| compound | space group | system | method | remark | result | measured |
|---|---|---|---|---|---|---|
| K3TaO8 | I-42m | +1.5% biaxial strain in the (001) plane | HSE06@PBE | - | calculated energy gap 5.61 eV | - |
| MoSSe | P-6m2, hexagonal | - | GW (G0W0@PBEsol) | - | calculated smallest valence-to-conduction band gap at the same k-point 1.380 eV | - |
| SnGeSi$_{4}$N$_{8}$ | Pm, monoclinic | - | PBEsol | - | hole effective mass (harmonic mean over directions) 1.307 m0 | - |
| TiSi$_{2}$O$_{6}$ | C2, monoclinic | (001) in-plane biaxial strain of -1.6% | rigid-ion Morse (force field) | - | V/N 13.9 A^3/atom | - |
| InSbSTe$_{2}$ | - | 2D sheet, at the lattice parameters of BiSbSTe$_{2}$ | r2SCAN | doubtful | electron affinity 5.11 eV | - |
| CsErSe4 | P4/nbm | - | HSE06 | not the ground state | net spin moment 0.50 μB/atom | - |
| hafnium nitride | P6$_{3}$/mmc, hexagonal | +2.4% [0001] uniaxial strain | revPBE | - | V/N 12.1 A^3/atom | unstrained HfN (Fm-3m): volume 11.53 Å³/atom (diffraction) |
| Hf$_{3}$S$_{4}$Se$_{2}$ | - | 2D sheet, biaxial in-plane strain ε = +0.75% | PBE | - | electron affinity 4.99 eV | - |
| VSr$_{2}$ScO$_{6}$ | P4/mmm, tetragonal | - | PBEsol | - | near-Fermi-level density of states (DOS, window half-width ≈ 0.2 eV) 0.111 states/eV per atom | - |
| NaAuO2 | P-1 | on the lattice of NaMnO2 | r2SCAN | - | hole effective mass (harmonic mean over directions) 2.134 m0 | - |
| ordered In$_{0.5}$Sc$_{0.5}$N | P4/mmm, tetragonal | - | WC | - | effective mass of electrons 0.10 m0 | - |
| RuNaO$_{2}$ | R-3m, rhombohedral | -4.5% [0001] uniaxial strain | PBE | - | maximum local spin moment 0.795 Bohr magnetons; strain energy per atom 7.540 meV/atom; axial stress under uniaxial loading (tensile positive) -4.124 GPa | - |